Cs3TaO8 (I-42m): calculated and measured properties

### Lattice constant a
| source | value | notes |
|---|---|---|
| expt. | 7.394 Å | powder X-ray diffraction |
| expt. | 7.38 Å | K3CrO8 type |
| LDA | 7.243 Å | calculated |
| PBEsol | 7.378 Å | calculated |
| r²SCAN | 7.442 Å | calculated |

### Highest zone-center phonon (calculated without LO-TO splitting)
| source | value | notes |
|---|---|---|
| expt. | 830 cm⁻¹ | powder, room-temperature Raman |
| r²SCAN | 898 cm⁻¹ | calculated |
| PBEsol | 900.5 cm⁻¹ | calculated |
| PET-OMAD-S (machine-learned potential) | 882 cm⁻¹ | calculated |

### Lattice constant c
| source | value | notes |
|---|---|---|
| expt. | 8.36 Å | K3CrO8 type |
| expt. | 8.343 Å | powder X-ray diffraction |
| LDA | 7.927 Å | calculated |
| r²SCAN | 8.291 Å | calculated |
| PBEsol | 8.199 Å | calculated |